formula & space group & case & functional & remark & result & experiment \\
\hline
Cu$_{4}$Hf$_{3}$SiGe & P$\bar{6}$, no. 174 & - & PBEsol & - & enthalpy of formation -0.51 eV atom⁻¹ & - \\
Mo2GaC & R-3m & - & r²SCAN+SOC & doubtful: it includes the strain energy of another functional's geometry & enthalpy of formation -0.06 eV atom⁻¹ & - \\
SrGe2I6 & C2/m & -2% biaxial strain in the (001) plane & rev-vdW-DF2 & - & theoretical smallest direct gap 2.412 eV & - \\
rock-salt TlCl & Fm$\bar{3}$m, no. 225 & +2% biaxial strain in the (110) plane & HSE06 & - & theoretical smallest direct gap 3.379 eV; E(ε) − E(0) 1.988 meV per atom; mean biaxial stress (tension positive) 0.509 GPa & unstrained TlCl (Pm-3m): smallest direct gap 3.42 eV \\
BN & F-43m & - & r2SCAN & - & mean atomic volume 5.9 Å^3/atom & volume 5.91 Å³/atom (diffraction) \\
MnSe & P6$_{3}$/mmc, no. 194 & - & HSE06 & not the ground state; doubtful: it includes the strain energy of another functional's geometry & enthalpy of formation -0.75 eV atom⁻¹ & MnSe (cubic, Fm-3m): formation enthalpy -149 kJ/mol (298 K) \\
WZr$_{2}$C$_{2}$ & P4/mbm, no. 127 & - & PET-MAD-S 1.6 (machine-learned potential) & - & lowest zone-center optical phonon frequency (negative if imaginary) 109.5 cm⁻¹ & - \\
Ir$_{2}$Mn & C2/m, no. 12 & - & BEEF-vdW & not the ground state; doubtful & mean atomic volume 13.4 Å^3/atom & - \\
C18H16S2 & P21/c & - & HSE06+D3(BJ) & - & theoretical smallest direct gap 3.551 eV & - \\
Ti3Te2Se & R32 & - & optPBE-vdW & - & bulk modulus B$_{0}$ 91 GPa & - \\
Co$_{2}$Si & Fm$\bar{3}$m, no. 225 & - & AM05 & - & magnetization M 0.20 μB/atom & - \\
AlIn$_{5}$P$_{2}$As$_{4}$ & P4mm, no. 99 & +1% uniaxial strain along [110] & HSE06 & - & theoretical energy band gap 0.00 eV & - \\
ZrS$_{2}$O$_{6}$ & P$\bar{3}$m1, no. 164 & on the lattice of ZrSe2O6 & rev-vdW-DF2 & - & Voigt–Reuss–Hill shear modulus 21.66 GPa; VRH Young's modulus 50.07 GPa; C$_{11}$ 140.7 GPa; C$_{12}$ 31.47 GPa; C$_{13}$ 2.54 GPa & - \\
Cu7Ag & P-6m2 & -1.5% biaxial strain in the (10-10) plane & GFN1-xTB (tight binding) & - & mean atomic volume 14.4 Å^3/atom & - \\
Al$_{2}$Ag$_{3}$Sr & P6/mmm, no. 191 & -1.5% uniaxial strain along [0001] & MACE-MPA-0 (machine-learned potential) & - & E(ε) − E(0) 1.039 meV per atom; uniaxial stress σ (positive in tension) -1.025 GPa & - \\
Ag3PS4 & I-42m & -3% biaxial strain in the (001) plane & PET-MAD-S 1.6 (machine-learned potential) & - & mean atomic volume 21.4 Å^3/atom & unstrained Ag3PS4 (Pmn21): volume 21.32 Å³/atom (diffraction) \\
KHTeO$_{3}$ & P$\bar{1}$, no. 2 & - & TM & doubtful: it includes the strain energy of another functional's geometry & enthalpy of formation -1.35 eV atom⁻¹ & - \\
GaPdRhNi & F$\bar{4}$3m, no. 216 & - & WC & - & magnetization M 0.22 μB/atom & - \\
WMnRaO$_{6}$ & P312, no. 149 & at 6 GPa & PBEsol & - & magnetization M 0.33 μB/atom & - \\
K3MgZn2P3O12 & C2 & on the lattice of K3MgZn2As3O12 & HSE06 & - & theoretical smallest direct gap 5.865 eV & - \\
C$_{4}$Cl$_{3}$CoO$_{4}$Ge & R3, no. 146 & - & HSE06+D3(BJ) & without LO-TO splitting & maximum zone-center phonon frequency (no LO-TO splitting) 2230 cm⁻¹ & - \\
HP-SnAgEr & - & - & PBEsol & - & enthalpy of formation -0.61 eV atom⁻¹ & - \\
C10H8I2N2Pt & C2/c & at 4 GPa & HSE03 & doubtful & hole effective mass (harmonic mean over directions) 1.946 m₀ & - \\
IrY$_{6}$O$_{12}$ & R$\bar{3}$, no. 148 & - & r2SCAN & doubtful & conduction-band effective mass 2.39 m₀ & - \\
ordered Hf$_{1.5}$Zr$_{0.5}$Ni$_{2}$GaSb & C2, no. 5 & +2.4% uniaxial strain along [001] & r2SCAN & - & E(ε) − E(0) 6.535 meV per atom; uniaxial stress σ (positive in tension) 4.923 GPa & - \\
Cd4Sb2S & I4/mmm & - & HSEsol+SOC & - & theoretical energy band gap 0.00 eV & - \\
γ-brass In$_{4}$Cu$_{9}$ & - & at 7.5 GPa & HSE06 & - & theoretical energy band gap 0.00 eV & - \\
Fe2Pd3Au & P4/mmm & no spin & LDA & - & electronic DOS in a window of about ±0.4 eV centered on the Fermi energy 1.860 states/eV per atom & - \\
MnKRbF$_{6}$ & F$\bar{4}$3m, no. 216 & spins up-up-down-down & HSE06 & - & theoretical energy band gap 5.72 eV & - \\
ordered ZnS$_{0.5}$Se$_{0.25}$Te$_{0.25}$ & P3m1, no. 156 & +2% uniaxial strain along [0001], other dimensions held & GLLB-SC & - & hole effective mass (harmonic mean over directions) 0.303 m₀ & - \\
Sc$_{2}$Si$_{4}$O$_{11}$ & P$\bar{1}$, no. 2 & - & LDA & - & theoretical smallest direct gap 4.036 eV & - \\
GaAgTe$_{2}$ & Amm2, no. 38 & on the lattice of AgAlTe2 & r2SCAN & - & mean nearest-neighbour (NN) spacing 2.662 Å; mean Ga-site bond distance (CN = 4) 2.704 Å & - \\